{"formula": "ordered Hf0.75Ti0.25O2", "sg": "I-42m, tetragonal", "case": "+2.4% uniaxial strain along [110]", "xc": "RPBE", "calculated band gap [eV]": 3.41}
{"formula": "ZrSnSe4", "sg": "P-4m2, tetragonal", "xc": "PET-MAD-S 1.6 (machine-learned potential)", "formation energy [eV per atom]": -0.74}
{"formula": "Tl3AsSe3", "sg": "R3m", "case": "on the lattice of Tl3AsS3", "xc": "r2SCAN meta-GGA", "hole mass (harmonic mean over directions) [m_e]": 0.336}
{"formula": "Pb2SeTe", "sg": "P-4m2", "xc": "DFT (PBE)", "remark": "doubtful: the cell is unstable against strain in DFT", "elastic constant C11 [GPa]": 23.67, "elastic constant C12 [GPa]": 33.30, "elastic constant C13 [GPa]": 26.23, "elastic constant C33 [GPa]": 29.23, "elastic constant C44 [GPa]": -4.71}
{"formula": "half-Heusler TiNiGe", "sg": "F-43m, cubic", "xc": "MACE-MPA-0+D3(BJ) (machine-learned potential)", "longitudinal speed of sound in a polycrystal [km/s]": 5.981, "transverse speed of sound in a polycrystal [km/s]": 3.221, "elastic Debye temperature [K]": 438.1}
{"formula": "HfSnO4", "sg": "Pmmn, orthorhombic", "xc": "DFT (PBEsol)", "remark": "without LO-TO splitting", "highest zone-center phonon [cm⁻¹]": 695}
{"formula": "gallium-I", "case": "-0.5% biaxial strain in the (100) plane", "observed": "unstrained Ga (Cmce): volume = 19.47 Å³/atom (diffraction)", "xc": "SevenNet-0 (machine-learned potential)", "remark": "doubtful: it relaxed to a cell whose proportions differ from the given one's by over 8%", "volume [Å³ per atom]": 20.2}
{"formula": "In2GaSe3", "sg": "C2/m", "xc": "r2SCAN meta-GGA", "remark": "doubtful: it includes the strain energy of another functional's geometry", "formation energy [eV per atom]": -0.60}
{"formula": "Cs2CuInBr6", "sg": "I4/mmm, tetragonal", "case": "+0.75% biaxial strain in the (110) plane", "xc": "PET-OMat-S (machine-learned potential)", "volume [Å³ per atom]": 35.6}
{"formula": "RhCu", "sg": "P-6m2, hexagonal", "xc": "DFT-LDA", "volume [Å³ per atom]": 12.4}
{"formula": "potassium manganese fluoride", "sg": "P4/mmm, tetragonal", "xc": "rSCAN", "magnetic moment [μB per atom]": 0.00}
{"formula": "Ge5C3", "sg": "P-43m", "xc": "DFT-LDA", "lowest optical phonon at the zone centre (negative if imaginary) [cm⁻¹]": 138.3}
{"formula": "WTiSSe3", "sg": "P3m1", "case": "-3% biaxial strain in the (0001) plane", "xc": "DFT-LDA", "density of states within about 0.2 eV of the Fermi level [states/eV per atom]": 0.292}
{"formula": "WGeSi", "sg": "Amm2, orthorhombic", "case": "+1% uniaxial strain along [010]", "xc": "r2SCAN meta-GGA", "longest distance from Ge to its first shell of neighbours [Å]": 2.717, "mean transverse strain [%]": -0.142}
{"formula": "ordered In0.5Ga0.5Se", "case": "nanosheet, +1% uniaxial strain along a shortest lattice vector", "xc": "PET-OMat-S+D3(BJ) (machine-learned potential)", "remark": "without LO-TO splitting", "highest zone-center phonon [cm⁻¹]": 261}
{"formula": "CsCl-type nickel monosilicide", "xc": "DFT (PBE)", "density of states within about 0.2 eV of the Fermi level [states/eV per atom]": 0.314, "mean Fermi velocity [10⁵ m/s]": 6.852, "energy relative to the P213 structure [meV/atom]": 124.5}
{"formula": "gallium nitride", "observed": "electronic permittivity = 5.4 (wurtzite), refractive index = 2.33 (hexagonal, at 1240 nm, at 1 eV)", "xc": "DFT (PBEsol)", "lowest optical phonon at the zone centre (negative if imaginary) [cm⁻¹]": 136.1, "mean electronic relative permittivity": 5.859, "long-wavelength refractive index (mean over directions)": 2.421}
{"formula": "niobium phosphide", "sg": "P-6m2, hexagonal", "xc": "revPBE", "volume [Å³ per atom]": 16.2}
{"formula": "CuPt-ordered Ga2AsSb", "sg": "R3m", "xc": "DFT (PBE)", "formation energy [eV per atom]": -0.22}
{"formula": "MnCoB2", "sg": "P2_1/m, monoclinic", "xc": "DFT (PBEsol)", "remark": "not the ground state", "formation energy [eV per atom]": -0.45}
{"formula": "Rb2AgBiCl6", "sg": "P4/mmm", "case": "at 2 GPa", "xc": "PET-MAD-S 1.6 (machine-learned potential)", "volume [Å³ per atom]": 29.9}
{"formula": "wurtzite cadmium sulphide", "xc": "r2SCAN meta-GGA", "lowest optical phonon at the zone centre (negative if imaginary) [cm⁻¹]": 42.35}
{"formula": "AgSn2", "sg": "P6/mmm, hexagonal", "case": "at 4 GPa", "xc": "DFT (PBE)", "calculated band gap [eV]": 0.00}
{"formula": "Ru3Nb3CN5", "sg": "P4mm, tetragonal", "xc": "r2SCAN meta-GGA", "volume [Å³ per atom]": 10.5}
{"formula": "RuNiGeSi", "sg": "Pm, monoclinic", "xc": "DFT (PBEsol)", "formation energy [eV per atom]": -0.44}
{"formula": "LaAgOS", "sg": "I-4m2", "case": "on the lattice of ErAgOS", "xc": "HSE06 hybrid DFT", "calculated smallest direct gap [eV]": 2.026}
{"formula": "TiSTe", "case": "nanosheet, +2% biaxial strain in its plane", "xc": "DFT (PBE)", "remark": "doubtful", "density of states within about 0.2 eV of the Fermi level [states/eV per atom]": 0.324}
{"formula": "fcc iron", "observed": "ordered moment = 0.7 μB (fcc, for Fe, metastable fcc phase)", "xc": "r2SCAN meta-GGA", "remark": "not the ground state", "density of states within about 0.2 eV of the Fermi level [states/eV per atom]": 0.790, "mean Fermi velocity [10⁵ m/s]": 4.481, "spin polarisation near the Fermi level [%]": -66.93, "largest spin moment on one atom [μB]": 2.905}
{"formula": "VSi6C7", "sg": "R3m, rhombohedral", "xc": "DFT (PBE)", "magnetic moment [μB per atom]": 0.06}
{"formula": "YSc2InN4", "sg": "I-4m2, tetragonal", "case": "-0.8% uniaxial strain along [110]", "xc": "DFT (PBEsol)", "mean transverse strain [%]": 0.178}
{"formula": "Ti2V2S7Se", "sg": "Pm", "xc": "r2SCAN+rVV10", "magnetic moment [μB per atom]": 0.15}
{"formula": "Cr2OTeI2", "sg": "Pmm2, orthorhombic", "xc": "rev-vdW-DF2", "density [g/cm³]": 5.488, "mean distance to the nearest neighbour [Å]": 2.460, "lattice constant a [Å]": 3.490, "lattice constant b [Å]": 5.282, "lattice constant c [Å]": 8.230, "mean distance from the I site to its 2 nearest neighbours [Å]": 2.762}